PdIn7V7O28(SO4) (space group P1) was studied in r²SCANh, where its calculated band gap equals 2.16 eV.
Within r²SCAN, the (0001) surface of alpha-Ta2C (space group P-3m1) is found to have a surface energy of 3.13 J/m².
PtSbPo (space group P2_13) was studied in r²SCAN, where its energy of formation equals -0.35 eV per atom.
Within r²SCAN, In8W7Se14S8 (space group P-6) is found to have a shear modulus of 14 GPa and a Young's modulus of 35 GPa.
orthorhombic GeSe was studied in HSE06, where its calculated band gap equals 0.37 eV. Experiment gives it a band gap of 1.16 eV (orthorhombic).
Within r²SCAN, Mn5Rh4Au4Si (space group Cmmm) is found to have a bulk modulus of 158 GPa.
the ScH2Cl (0001) surface (space group P-3m1) was studied in r²SCAN, where its ionization potential equals 4.46 eV.
Within PBEsol, RbZr6O12 (space group R-3) is found to have a bulk modulus of 116 GPa.
Within HSE06, Rb2BaSi2Te2O12 (space group R-3) is found to have a calculated band gap of 5.13 eV.
CsSiBr3 (space group R3m) was studied in HSE06+D3, where its net moment equals 0.00 μB per atom.
HgIn16Ge7S32 (space group C2/m) was studied in r²SCANh, where its density equals 4.66 g/cm³.
Within r²SCAN, Mn3Ta7O20 (space group Cmmm) is found to have a density of 8.24 g/cm³, an energy above competing phases of 22 meV/atom, a cohesive energy of 6.95 eV/atom and a states at Fermi level of 0.09 per eV per atom.
Pt3Sb2 (space group Ibam) was studied in r²SCAN, where its net moment equals 0.00 μB per atom.
CdZnO2 (space group Pna2_1) was studied in r²SCAN+rVV10, where its bulk modulus equals 131 GPa.
Within r²SCAN+rVV10, CaZn2As2 (space group P-3m1) is found to have a volume of 20.5 Å³ per atom. Measurements on it find a volume of 21.03 Å³/atom (diffraction).
Within HSE06, KTl3Cr2V2F12 (space group P-4m2) is found to have a calculated band gap of 2.31 eV.
the MgSi2O5 (010) surface (space group Pbam) was studied in r²SCAN, where its surface energy equals 0.29 J/m².
Within r²SCAN, the (010) surface of Ta11Ru6Hg2 (space group Cmmm) is found to have a work function of 3.86 eV.
La23CmCu24Bi32 (space group I-4) was studied in r²SCAN+rVV10 (remark: the magnetic order is undecided), where its largest atomic moment equals 6.85 μB, its magnetisation equals 0.04 T and its lead of parallel spins over the best other order equals 0.0 meV per magnetic atom.
La2AgPO2 (space group P63/mmc) was studied in r²SCAN, where its density equals 6.49 g/cm³, its energy above competing phases equals 23 meV/atom and its cohesive energy equals 5.76 eV/atom.
SrLu2S4 (space group Cmcm) was studied in r²SCAN+rVV10, where its volume equals 23.2 Å³ per atom.
RaCu2TiS4 (space group P3_121) was studied in r²SCAN+rVV10, where its net moment equals 0.00 μB per atom.
Within r²SCAN, Ti3IrO (space group Pnma) is found to have a net moment of 0.00 μB per atom.
Within PBEsol, Th2PO2 (space group P-3m1) is found to have a shear modulus of 75 GPa and a Young's modulus of 193 GPa.